DFT results

crystal  symmetry  system  expt.  functional  remark  theoretical direct gap Eg^dir [eV]
bertrandite Be4Si2O7(OH)2  -  -  -  vdW-DF3-opt2  -  6.05
Cs2Hg6S7  P42nm, no. 102  geometry from r2SCAN plus rVV10 nonlocal correlation  band gap = 1.61 eV  B3LYP  -  1.82
Gd2CuO4  I4/mmm  -  -  r²SCAN+U  -  1.38
Cs3Nb2AsSe11  Cc, no. 9  -  -  PBE0  -  2.79
TlHgCl3  Pnma, no. 62  geometry from r2SCAN plus rVV10 nonlocal correlation  band gap = 2.74 eV (single crystal, 292 K, optical absorption edge)  G0W0@r²SCAN, plus r²SCAN's shift by spin-orbit coupling  -  4.31
inverse spinel magnesium indium sulfide  Imma, no. 74  at the r²SCAN equilibrium geometry  -  G0W0@PBE  -  2.02
Na2ZnGe2Se6  I4/mcm, no. 140  -  -  BEEF-vdW  -  1.45
monoclinic lithium metaborate  -  -  optical gap = 7.56 eV (vacuum-UV transmission cutoff)  revPBE+D3  -  6.11
Pb7Bi4Se13  C2/m, no. 12  geometry from r2SCAN plus rVV10 nonlocal correlation  optical gap = 0.23 eV (at an unstated temperature, by diffuse reflectance)  HSE  -  0.95
monoclinic arsenic telluride  -  -  band gap = 1.0 eV (monoclinic, 0 K)  B3LYP  it relaxed far from the starting structure  1.18
CsBi3Se5  Pnma, no. 62  -  -  B3LYP  -  1.98
Rb2Zn3(SeO3)4  P21/c, no. 14  at the r²SCAN equilibrium geometry  -  G0W0@r²SCAN  -  7.08